Calculated properties

When CsRb₃Tl₂Ag₂Te₄ in Pm, no. 6 is calculated with OFR2, the calculated Eg (direct) is 1.604 eV. When CaCu5 in F-43m is calculated with SOGGA, the E_form is 0.00 eV/atom. When Rh₂InSn₃ in Fmm2, no. 42 is calculated with PET-OMat-S (machine-learned potential), the E_form is -0.39 eV/atom. Experiment gives unstrained ZnS (sphalerite, F-43m) an electron mobility of 180 cm²/(V s) (298 K). Experiment gives unstrained ZnS (β, zincblende, F-43m) a hole mobility of 10 cm²/(V s). When hexagonal zinc monosulfide (-4.5% uniaxial strain parallel to [1-100]) is calculated with PBEsol on HSE06 bands with spin–orbit coupling, the directionally averaged electron mobility at 300 K is 450.6 cm²/(V s), the electron mobility along the stress direction at 300 K is 411.7 cm²/(V s), the mean electron mobility transverse to the applied stress at 300 K is 470.1 cm²/(V s), the hole mobility μh at 300 K (averaged over directions) is 66.74 cm²/(V s), the hole mobility parallel to the applied stress at 300 K is 128.1 cm²/(V s) and the 300 K mobility of holes averaged over directions perpendicular to the stress is 36.08 cm²/(V s). We ran r²SCAN on Ta₂NbIr in P4₂/mmc, no. 131 and found that its density of states N(E) averaged over approximately EF ± 0.2 eV is 0.416 states/eV per atom. When InSnCrF₆ in P3, no. 143 is calculated with LDA, the largest single-site spin moment (m_max) is 2.698 Bohr magnetons. We ran HSE06 on YCoGa₂ in Cmcm, no. 63 and found that its E_form is -0.43 eV/atom. Experimentally, Fe3Sn (P63/mmc) has a saturation moment per atom of 1.7 μB (single crystal, 2 K, SQUID magnetometry). When D019 Fe₃Sn in P6₃/mmc, no. 194 is calculated with LDA, the total magnetic moment per atom is 1.52 μ_B/atom.